DFT results

[optB88-vdW] trigonal HfAgCsF6 (P312): atomic volume = 21.3 Å³ per atom
[PBEsol] orthorhombic PtCoMoTa (Pmmm): atomic volume = 14.3 Å³ per atom
[r2SCAN] Hg2TeS (P-4m2): atomic volume = 30.7 Å³ per atom
[PET-OMat-S (machine-learned potential)] rhombohedral IrCo3GeSi3 (R3): atomic volume = 12.0 Å³ per atom
[PBEsol] rhombohedral Li2CN2 (R-3m): atomic volume = 10.5 Å³ per atom; vs experimental value: Li2CN2 (I4/mmm): volume = 11.78 Å³/atom (diffraction)
[rMS-RPBEl] rhombohedral BaBiO3 (R-3), -0.8% uniaxial strain along [0001]: atomic volume = 17.1 Å³ per atom; vs experimental value: unstrained BaBiO3 (R-3): volume = 16.52 Å³/atom (diffraction)
[HSE06] tetragonal IrCoLuGe2 (I-4m2), +0.75% (001) biaxial strain: atomic volume = 16.4 Å³ per atom
[PBEsol] cubic perovskite FeSrO3 (Pm-3m), uniaxially strained by +4.5% along [001]: atomic volume = 11.1 Å³ per atom
[PET-OMAD-S (machine-learned potential)] YAgS2 (P3m1): atomic volume = 22.3 Å³ per atom
[r2SCAN+D3(BJ)] KNaCu2Te2 (C2/m): atomic volume = 25.2 Å³ per atom
[SevenNet-0 (machine-learned potential)] tetragonal SnSr2BaO (P4/mmm): atomic volume = 29.8 Å³ per atom
[rev-vdW-DF2] tetragonal GaPd2LaMg (I-4m2): atomic volume = 20.8 Å³ per atom
[r2SCAN] FrOsF6 (R-3m), -2% biaxial strain in the (10-10) plane: atomic volume = 19.1 Å³ per atom
[HSE06] cubic VGe (P2_13): atomic volume = 14.0 Å³ per atom
[r2SCAN] orthorhombic Zn3BeSeS3 (Pmm2): atomic volume = 18.9 Å³ per atom
[r2SCAN+rVV10] tetragonal Al2Co3W (P4/mmm), -0.75% (001) biaxial strain: atomic volume = 11.5 Å³ per atom